DFT results

Calculations on half-Heusler ZrCoBi with B3LYP yield a theoretical minimum direct energy gap of 2.864 eV.

With r2SCAN, we obtain for Ta2Nb2AsP3 (Pmm2) (under uniaxial strain of +1.2% in the [100] direction) (remark: doubtful: the k-mesh, or the interpolation on it, may be too coarse) a DOS near EF (about ±0.2 eV) of 0.105 states/eV per atom.

Calculations on In3Ga3NAs5 (Pm) (under uniaxial strain of -0.8% in the [001] direction) with HSE06 (remark: doubtful: the step to a band edge, which was taken from another method's bands, may not hold here) yield a theoretical band-gap energy of 0.0 eV.

With SevenNet-l3i5 (machine-learned potential), we obtain for VO2 (I4/mmm) a mean atomic volume of 25 Å3/atom. Measurements on VO2 (P21/c) find a volume of 9.84 Å³/atom (diffraction).

Calculations on Cs2TiCl3Br3 (R3m) with PBEsol (remark: without LO-TO splitting) yield an ω_max(Γ) of 319 cm-1.

Calculations on TiSiO4 (P2) (+3% uniaxial strain along [001]) with PBEsol yield a theoretical minimum direct energy gap of 3.979 eV.

Calculations on GeSi7 (Cm) (in the SnSi7 lattice) with PBEsol (remark: doubtful) yield a CBM effective mass of 0.27 m₀.

With r²SCAN+SOC, we obtain for LaIn2N3 (P-3m1) (P3m1 atomic arrangement with 33% mixed pairs) an energy per atom referenced to the P-3m1-ordered phase with 33% unlike pairs of 2.525 meV/atom.

With PET-OMat-S (machine-learned potential), we obtain for IrPt2NiSi4 (Pm) (+1.5% (100) biaxial strain) an energy difference ΔE with respect to the unstrained lattice of 6.217 meV/atom and a mean in-plane stress (negative in compression) of 4.505 GPa.

With r2SCAN, we obtain for chalcopyrite ZnSnP2 (I-42d) a mean atomic volume of 23 Å3/atom.

Calculations on Pd3Co3Si2Ge (Pm) ([001], [010] shear strain component = +2.25%) with PBEsol yield a DOS near EF (about ±0.2 eV) of 0.800 states/eV per atom, an electron spin polarization in an energy window around EF of -44.93 %, a largest atomic spin magnetic moment of 1.053 μ_B, an energy difference ΔE with respect to the unstrained lattice of 1.629 meV/atom and a shear stress σs of 1.808 GPa.

Calculations on GaAl2BN4 (Pmm2) (P = 8 GPa) with rev-vdW-DF2 yield a theoretical band-gap energy of 1.8 eV.

Calculations on Ba2SnTiO6 (P4/mmm) (-2% biaxial strain in the (001) plane) with PET-MAD-S 1.6 (machine-learned potential) yield an energy difference ΔE with respect to the unstrained lattice of 11.64 meV/atom and a mean in-plane stress (negative in compression) of -7.162 GPa.

With LDA, we obtain for CsAgF3 perovskite (I4/mcm) (under uniaxial strain of +2.25% in the [110] direction) a DOS near EF (about ±0.2 eV) of 0.215 states/eV per atom, an energy difference ΔE with respect to the unstrained lattice of 2.046 meV/atom and a σ_uniaxial (tensile > 0) of 1.729 GPa.

With PBEsol, we obtain for InGaNAs (P3m1) a mean atomic volume of 19 Å3/atom.

With PBE, we obtain for SrZnVO4 (I4mm) a net magnetization of 0.1 Bohr magnetons per atom.

Calculations on MnNbS4 (Amm2) with rev-vdW-DF2 yield a DOS near EF (about ±0.4 eV) of 0.502 states/eV per atom and a largest atomic spin magnetic moment of 2.340 μ_B.

Calculations on Zr3Mo2WN6 (P3m1) with r2SCAN (remark: doubtful: it includes the strain energy of another functional's geometry) yield an E_f of -0.9 eV per atom.

With PET-OMat-S (machine-learned potential), we obtain for Au3PdSn4 (P2/m) a K0 of 71 GPa.

Calculations on Pb4C3Ge (P-4m2) with PET-OMAD-S (machine-learned potential) (remark: without LO-TO splitting) yield an ω_max(Γ) of 489 cm-1.

With PBE+D3(BJ), we obtain for AuScCl4 (C2/m) (at 6 GPa) a lowest zone-centre optic mode frequency (negative when imaginary) of -44.60 cm-1.

Calculations on Sn2Si5C2Ge5 (R3m) with GFN1-xTB (tight binding) yield a theoretical band-gap energy of 0.0 eV.

With r2SCAN, we obtain for KMnMo2O8 (C2/m) a net magnetization of 0.0 Bohr magnetons per atom.

With LDA, we obtain for PbSiSe3 (R3m) (remark: doubtful: it includes the strain energy of another functional's geometry) an E_f of -0.3 eV per atom.